formula & symmetry & method & volume per atom [Å³ per atom] & lab value \\
\hline
cubic LaIn$_3$ & Pm$\bar{3}$m & B3LYP & 28.7 & - \\
tetragonal ThOTe (thorium oxide telluride) & P4/nmm & revTPSS & 21.5 & volume 21.27 Å³/atom (100 K, diffraction) \\